Computed values

BaB$_{2}$ZrO$_{6}$ (space group R$\bar{3}$), (0001)-plane biaxial strain: -3%; TPSS; calculated E$_{g}$^dir: 4.963 eV
monoclinic In$_{2}$Ge$_{2}$O$_{7}$; PBEsol+D3; calculated E$_{g}$^dir: 2.004 eV [measured: band gap = 4.43 eV]
Ca2TiSnO6 (space group P4/mmm); PBE; calculated E$_{g}$^dir: 2.472 eV
ZnGeN$_{2}$ (space group R3m); HSEsol; calculated E$_{g}$^dir: 0.240 eV [measured: ZnGeN2 (Pna21): band gap = 3.3 eV (approximate value)]
ordered AlP$_{0.5}$Sb$_{0.5}$ (space group P$\bar{4}$m2), +2.4% axial strain in the [100] direction; GW (G0W0 from PBE); calculated E$_{g}$^dir: 1.087 eV
ordered Si$_{0.75}$Ge$_{0.25}$O$_{2}$ (space group Pmmm), +1.5% axial strain along [100] at fixed cross-section; PBE0@PBE; calculated E$_{g}$^dir: 6.581 eV
ordered Mg$_{0.25}$Zn$_{0.75}$Te (space group I$\bar{4}$2m), +1.6% axial strain along [110] at fixed cross-section; HSE06@PBE; calculated E$_{g}$^dir: 2.199 eV [measured: unstrained Mg0.25Zn0.75Te (alloy, F-43m): band gap = 2.4 eV (UV-vis-NIR transmittance)]
Hf$_{2}$TiSiO$_{8}$ (space group I$\bar{4}$m2); HSE06; calculated E$_{g}$^dir: 5.545 eV
LuGaAl$_{2}$O$_{6}$ (space group Cm); rSCAN; calculated E$_{g}$^dir: 3.996 eV
alpha-GeTe (space group R3m), -2.4% biaxial strain in the (10-10) plane; PBEsol (remark: doubtful: the gap is so narrow that the bands may be crossed or inverted); calculated E$_{g}$^dir: 0.341 eV
Sr$_{2}$BiTaO$_{6}$ (space group Pmm2); HSE06@PBE; calculated E$_{g}$^dir: 3.262 eV
AgBr (space group F$\bar{4}$3m), (001)-plane biaxial strain: +1.5%; HSE06@PBE; calculated E$_{g}$^dir: 2.384 eV [measured: unstrained AgBr (phase not stated): smallest direct gap = 4.44 eV (4.2 K, exciton peak plus binding energy, optical absorption)]